First-principles data

Within PBEsol+DMFT, SiTiZr (space group Fmmm) is found to have a largest screened d-shell local moment in the paramagnetic phase of 0.152 μ_B, a largest instantaneous d-electron local moment of 1.630 μ_B and a ratio of the quasiparticle effective mass to the band mass of 1.131.
Ga4Al2N3P3 (space group C222) was studied in Hartree-Fock, where its calculated band-gap energy equals 6.11 eV.
Within LDA, Ti2SnC (titanium tin carbide) (space group R3m) is found to have a N(E) within ~0.2 eV of EF of 0.431 states/eV per atom and an average vF of 4.560 10⁵ m/s.
Within PBEsol, Cu3KO2 (space group P2) (remark: doubtful) is found to have an average high-frequency dielectric constant of 5.906 and a long-wavelength refractive index n∞ averaged over polarisation directions of 2.430.
When HgCdC4N4S4 (I-4) is measured, the refractive index is 1.792 (at 530 nm, along c, 300 K). Within r²SCAN+D4, HgCdC4N4S4 (space group I-4) is found to have an average high-frequency dielectric constant of 3.424, a long-wavelength refractive index n∞ averaged over polarisation directions of 1.850 and an extraordinary minus ordinary refractive index of -0.208.
Within HSE06, KLaS2 (potassium lanthanum sulfide) (space group R-3m) (uniaxial strain ∥ [1-100]: +3%, transverse dimensions constant) is found to have a lowest zone-center optical phonon frequency (negative if imaginary) of 81.93 cm⁻¹.
Experiment gives unstrained NOTa (C2/m) a volume of 13.51 Å³/atom (diffraction). Within PBEsol, gamma-NOTa (+2.4% (100) biaxial strain) is found to have a volume of 13.7 A^3/atom.
BaGePtZn2 (space group I4mm) was studied in MS0, where its volume equals 21.0 A^3/atom.